Calculated properties

When beta-GaS (P6₃/mmc) (starting from the P63/mmc structure) is calculated with PBEsol+D3(BJ), the cell volume per atom is 20.2 Å^3/atom. Experimentally, it has a volume of 21.57 Å³/atom (diffraction).